Calculated properties

Compound, Space group, System, Functional, Remark, Result, expt.
ordered LiTa0.5Nb0.5O3, No. 146, at 7.5 GPa, PBE, -, hole effective mass mh* harmonically averaged over directions 1.684 m₀, -
W2GaCuO8, No. 3, -0.75% biaxial strain in the (100) plane, CHGNet 0.3.0 (machine-learned potential), -, average volume per atom 11 Å³ per atom, -
body-centered cubic titanium, -, -, PBEsol, -, average volume per atom 17 Å³ per atom, "volume 17.68 Å³/atom (298 K, diffraction)"
ordered Si0.5Ge0.5, No. 44, "+1.6% uniaxial strain along [100], other dimensions held", r2SCAN, -, calculated energy gap 0.5 eV, "Si0.5Ge0.5 (alloy, amorphous): optical gap 1.45 eV (film, hydrogenated a-Si,Ge:H, about 50 at.% Ge, glow discharge, Tauc plot)"
Ag3Zn3AlSn, Pm, -, PBEsol, -, ⟨d⟩ from the Al site to its 10 NNs 2.923 angstrom, -
Ge3Si2C3, No. 6, -, PBE+SOC, doubtful: it includes the strain energy of another functional's geometry, enthalpy of formation 0.5 eV per atom, -
In5IrLa, No. 123, -0.8% biaxial strain in the (001) plane, PET-MAD-S 1.6 (machine-learned potential), -, E(ε) − E(0) 1.108 meV per atom; half-trace of the in-plane stress tensor (compression negative) -0.934 GPa, -
WO3, P4/nmm, -1.5% biaxial strain in the (001) plane, TPSS, -, calculated direct band gap 0.721 eV, "unstrained WO3 (P21/c): smallest direct gap 3.5 eV (direct optical gap, photoelectrochemical)"